DFT results

tetragonal diplatinum silicide / rev-vdW-DF2 / volume 15.7 Å³/atom [measured: volume 15.49 Å³/atom (diffraction)]
interstitial hydrogen in amorphous indium zinc oxide (In:Zn = 1:5) / DFT-HSE06 (remark: a learned potential made the glass; not checked against measurements; in r2SCAN it would probably ionise first at some sites; a larger cell would probably lower r2SCAN's barrier at some sites) / standard deviation of the minimum single-jump activation energy across sites (H hopping among metals, charge -1) 0.39 eV
GaN in the NaCl (B1) structure containing 16.7% magnesium and 16.7% hafnium on the metal sites, σ = 0, single SQS configuration, Ga₃₂Mg₈Hf₈N₄₈ / r²SCAN+rVV10 (remark: this method missed its lab check) / ΔE relative to wurtzite 394.3 meV per formula unit
O interstitial in 2:1:1 (In:Ga:Zn) amorphous In-Ga-Zn oxide, at a site where it rests at charge 0 as a peroxide ion, with O bonded to In at 2.19 Å, In at 2.19 Å, and O bonded to Zn at 1.94 Å, Zn at 2.04 Å / DFT-HSE06 (remark: a learned potential made the glass; not checked against measurements, and a related check on crystals missed; a single hole may be bound too weakly; one site in one model) / effective correlation energy U_eff -1.07 eV
breaking of the silicon–oxygen bond of SiF₃–OB(OH)₂, a molecular model of borosilicate glass, by solvent water, microsolvated by 3 additional waters, in pure water, associative channel / ωB97M-V/C-PCM//B3LYP-D4 (remark: this method missed its lab check; the change with temperature is unreliable) / log10(k_Eyring/s⁻¹) per bond at 80 °C in pure water 6.6 / log10(k_Eyring/s⁻¹) per bond at 160 °C in pure water 6.4
gas-phase dissociative ionization e⁻ + Rh(C5Me5)(CO)2 → Rh(CO)2 + C5Me5⁺ + 2 e⁻ / PBE0-D3(BJ)//ωB97X-D3(BJ) (remark: not checked against measurements) / thermochemical threshold E_th(0 K) 10.29 eV
TiO₂ in the rutile structure with Er on 1 of the Ti sites and F on 1 of the O sites in 8 formula units, lowest-energy arrangement identified, zero stress, space group Cm (No. 8), axes of the ideal rutile cell with a ≤ b / r²SCAN+rVV10 (remark: not checked against measurements; undoped rutile TiO2 comes out much too soft; includes local shifts around the defects) / mean Ti polar displacement along the a axis 0.003 Å / avg. Ti polar shift ∥ b 0.003 Å / average polar displacement of Ti along c 0.004 Å
gaseous ZrF2(NH2), name: amidodifluorozirconium / PBE0-D3(BJ)//ωB97X-D3(BJ) (remark: not checked against measurements) / vertical IE 7.27 eV / adiabatic IP 7.07 eV / electron affinity (vertical) 0.48 eV / EA_ad 0.51 eV / anion VDE 0.54 eV
AlH₂(acac)* → AlH₂* + acac* on Ru(0001), acac: acetylacetonate / r²SCAN+rVV10//rev-vdW-DF2 (remark: the same calculation in rev-vdW-DF2 missed its lab check) / activation energy from the adsorbed reactant 1.77 eV / E_TS − E(gas-phase reactant) -2.25 eV
clean GaAs(111)A-2×2, neutral Al atom on Ga's site, 1.66 nm² cell / r²SCAN+rVV10 (remark: this method missed its lab check) / segregation energy from the fifth atomic layer to the top atomic layer (negative if favourable) 0.25 eV / segregation energy E_seg in the third atomic layer relative to the fifth (negative if favourable) -0.01 eV
heavily magnesium-doped GaAs (F-43m, 1.4×10²¹ dopant atoms/cm³ on 6.25% of the gallium sites), neutral dopants in a periodic supercell, undoped r2SCAN lattice parameters, without SOC / HSE06 on r²SCAN geometries (remark: this method missed its lab check) / calculated hole-induced band gap change in the pristine host (jellium model, equal carrier density) -0.024 eV / increase in the absorption threshold energy on adding the same number of holes to the undoped host in jellium 0.633 eV / hole optical mass in the jellium-doped pure host at equal carrier density 0.429 m₀ / unscreened plasma energy E_p of the host crystal with the same hole density compensated by jellium instead of dopant ions 2.10 eV
zinc-blende Si₀.₅Ge₀.₅, Hᵢ, ordered alloy, charge state -1, C_3v symmetry / PBEsol at r²SCAN's lattice / defect bond length d_H-Si from a single-k-point calculation in the 64-site supercell 1.636 Å
reaction Al(N(CH3)2)2(acac)* → Al(N(CH3)2)(acac)* + N(CH3)2* on Al-terminated RuAl(100), acac: acetylacetonate / rev-vdW-DF2 (remark: the program warned about an electronic state) / d(Al–N) at the transition state for the bond being cleaved 3.40 Å / ν_imag of the transition state (magnitude, slab frozen) 84 cm⁻¹ / net Bader charge on the adsorbate in the activated complex -2.04 e / zero-point energy correction to the forward activation energy -0.03 eV
wurtzite ZnO in P63mc, Sn on Zn's site next to a vacancy of Zn, charge +2, spin 1, about Cs symmetry, nucleus: Zn with 4 O at 1.97 to 1.98 Å, 3.55 Å from the atom with the most spin, mean of 2 alike / DFT-HSE06 (remark: the isotropic part lacks core polarization) / ⁶⁷Zn Fermi contact parameter a -0.96 MHz / ⁶⁷Zn anisotropic hyperfine constant b (A∥ = a + 2b) 0.06 MHz
IrAl in Pm-3m, free-standing 1.48 nm thick (110) film, 7 atomic layers / DFT-r2SCAN (remark: this method missed its lab check on elements' work functions) / workfunction ϕ 5.11 eV
boron nitride in F4̄3m, Nᵢ, charge +1, spin 1, about D2d symmetry, nucleus: B with 4 N at 1.49 to 1.57 Å, 1.49 Å from the atom with the most spin, mean of 4 alike / DD-PBE0 on HSE06 geometries / a_iso(¹¹B) 8.65 MHz / ¹¹B anisotropic hyperfine constant b (A∥ = a + 2b) 4.40 MHz / ¹¹B quadrupolar coupling constant C_Q 1.12 MHz / Voronoi spin population of the atom 0.032 electrons
free pair of neutral boron and hafnium atoms, lowest-energy state found, ratio of the interatomic potential to the unscreened nuclear repulsion / scalar-relativistic r²SCAN (remark: not checked against measurements) / ratio of the interatomic potential to the unscreened nuclear Coulomb repulsion at 0.45 Å 0.0669 / ratio of the interatomic potential to the unscreened nuclear Coulomb repulsion at 0.5 Å 0.0540 / ratio of the interatomic potential to the unscreened nuclear Coulomb repulsion at 0.6 Å 0.0364
Cl⁻ formation from gaseous PCl₂(NCO) by electron-induced ion-pair dissociation, leaving PCl(NCO)⁺ / PBE0-D3(BJ)//ωB97X-D3(BJ) (remark: not checked against measurements) / thermochemical threshold E_th(0 K) 8.03 eV
Ti at an Mo site in a-MoN, arithmetic mean over sites / DFT-r2SCAN (remark: a learned potential made the glass) / Bader charge on the Ti atom 1.72 e / V_Bader(Ti) 8.5 Å³ / magnetic moment of the titanium atom, m(Ti) 0.0 μB / nearest-neighbour distance from Ti 1.97 Å
a-InGaZnO₄ cooled at a rate of 270 × 10¹² K/s, O atom (bonded to 2 In and 1 Ga; 3.04 Å from the defect) at interstitial H (charge -1; as a hydroxyl; nearest metals Ga at 2.3 Å, Ga at 2.8 Å, In at 3.3 Å, In at 3.3 Å and In at 3.6 Å) / LAK on r²SCAN geometries (remark: such values missed their lab check; a learned potential made the glass; metals trap two of the electrons, and in HSE06 such forms are almost never as stable as charge +1) / C_Q(¹⁷O) 4.17 MHz
bare TiN(100) surface, reaction Ru(EtCp)(dmpd) → Ru(EtCp)* + dmpd* (Ru(EtCp)(dmpd) = (2,4-dimethylpentadienyl)(ethylcyclopentadienyl)ruthenium) at a full inhibitor layer of aniline (bound by aniline → C6H6N* + ½ H2; 4.5 per nm²), 1.78 nm² periodic slab, gas held at 10 Pa / transition-state theory on rev-vdW-DF2//r²SCAN+rVV10 (remark: not checked against measurements; a surface atom is drawn up, over an unknown barrier; from a constrained structure, not a true saddle; its electronic state is in doubt; the final products' energy is unknown; with estimated vibrations) / base-10 logarithm of the per-site net rate in s⁻¹ at 150 °C, assuming no competing reactions -75.3 / base-10 logarithm of the per-site net rate in s⁻¹ at 250 °C, assuming no competing reactions -61.2 / base-10 logarithm of the per-site net rate in s⁻¹ at 350 °C, assuming no competing reactions -51.6
neutral aqueous hydrolysis of Si(NH₂)₃–NHBH₂ (a cluster mimicking SiBN) at the Si–N bond, microsolvated by 3 additional waters, in pure water, associative channel / r²SCAN-D4/SMD//B3LYP-D4 (remark: this method missed its lab check; the change with temperature is unreliable; probably overstates the barrier, as another protonated group would leave first; ωB97M-V's Si-N barriers are far below those from measured etch rates) / log10(k_Eyring/s⁻¹) per bond at 80 °C in pure water -1.8 / log10(k_Eyring/s⁻¹) per bond at 160 °C in pure water 0.6
formation of cyclo[CCCCHCH(O)CH]* and H* from cyclo[CCCHCH(O)CHCH]* on the Mo(110) facet / optB88-vdW//rev-vdW-DF2 (remark: the same calculation in rev-vdW-DF2 missed its lab check) / activation energy from the adsorbed reactant 1.47 eV
a-GaZnO (Ga:Zn = 5:1), Ga atom (neighbours O at 1.86, 1.86, 1.87 and 1.95 Å; nearest metal Ga at 3.05 Å; 4.72 Å from the defect) at an O vacancy (charge +1; the missing O was bonded to 2 Ga and 1 Zn; nearest metals Ga at 1.8 Å, Ga at 2.1 Å, Zn at 2.4 Å, Ga at 2.8 Å and Ga at 3.2 Å) / DFT-r2SCAN (remark: a learned potential made the glass; this form is never the stable one in HSE06) / atomic s spin population ρ_s in the PAW sphere 0.011 electrons / on-site p spin magnetisation within the PAW radius 0.005 electrons / d spin density integrated over the atom's PAW sphere 0.002 electrons